## Sc3In2GaN6 in R3
DFT (PBE) results
atomic volume: 14.5 Å³ per atom

## CuGaS$_{2}$ in Cm, No. 8, Mg$_{Cu}$, doped with 25% magnesium and biaxially strained by -1% in the (10$\bar{1}$0) plane
DFT (r2SCAN) results
mean density of states in a window of roughly ±0.4 eV centred on E$_{F}$: 0.184 states/eV per atom

## Ti$_{3}$CN$_{2}$ in I4/mmm, No. 139, (0 0 1) face, 6.4 Å thick film
DFT (r2SCAN) results
mean distance to the closest neighbouring atom: 2.082 angstrom
extent of the slab's atomic coordinates along the surface normal: 4.384 angstrom
shortest nearest-neighbor distance: 2.029 angstrom

## Ga$_{2}$SeS in P$\bar{3}$m1, No. 164, 2D sheet, 2 layers thick
DFT-LDA results
cleaving energy: 0.14 J m⁻²

## MgPbS2 in Pmmn, (010) surface, 14.2 Å film
DFT (r2SCAN) results
electron affinity χ: 3.08 eV

## Pd$_{2}$Pt$_{2}$GeSi$_{3}$ in Pm, No. 6, Vac$_{Pt}^{×}$ (next to 2 Ge, 4 Pd and 4 Si), 32 atoms per supercell, pure elements as reference
PET-OMAD-S (machine-learned potential) results
energy of formation: 2.22 eV

## wurtzite GaP
PET-OMat-S (machine-learned potential) results
atomic volume: 20.9 Å³ per atom
experiment: GaP (F-43m): volume = 20.24 Å³/atom (diffraction)

## VSnO$_{4}$ in Cmmm, No. 65, (1 0 0) face, 13.0 Å thick film
PW91 results
largest single-site spin moment (m$_{max}$): 1.051 μ_B

## TiSi2 in C2/c, In substituting for Si (12-fold site), 1 in 20
DFT (PBEsol) results
lattice parameter a: 3.537 angstrom
unit cell dimension b: 13.44 angstrom
lattice parameter c: 3.590 angstrom
average distance from the dopant site to its 12 nearest neighbors: 2.815 angstrom
ΔV$_{atom}$/V$_{atom}$: 2.357 %

## ZrSeS$_{2}$, Hf$_{Zr}$ (next to 4 S and 4 Se) in a sheet, 1 of 8 replaced
DFT (r2SCAN) results
remark: doubtful
ionization potential (IP): 6.01 eV

## Sn$_{2}$ZnO$_{3}$, Vac$_{O}^{×}$ (next to 1 Sn and 3 Zn) in a sheet, periodic cell with 36 atoms
DFT (PBE) results
remark: doubtful
ionization potential (IP): 4.71 eV

## PdSe2 in Pa-3, (100) surface, 12.4 Å film
DFT (PBE) results
mean density of states in a window of roughly ±0.2 eV centred on E$_{F}$: 0.458 states/eV per atom

## ZrTiN$_{2}$ in R$\bar{3}$m, No. 166
PET-MAD-S 1.6 (machine-learned potential) results
atomic volume: 10.8 Å³ per atom

## ReSTe in R3m, No. 160
rev-vdW-DF2 results
mean density of states in a window of roughly ±0.2 eV centred on E$_{F}$: 0.809 states/eV per atom
mean Fermi speed: 2.921 10⁵ m/s

## HfZrO$_{4}$ in Cmmm, No. 65, (0 1 0) face, 10.4 Å thick film
MACE-MPA-0 (machine-learned potential) results
surface energy γ: 0.92 J m⁻²

## PdTaNbS6 in Cm, sheet, 1 layer
PBE+D3(BJ) results
cleaving energy: 0.52 J m⁻²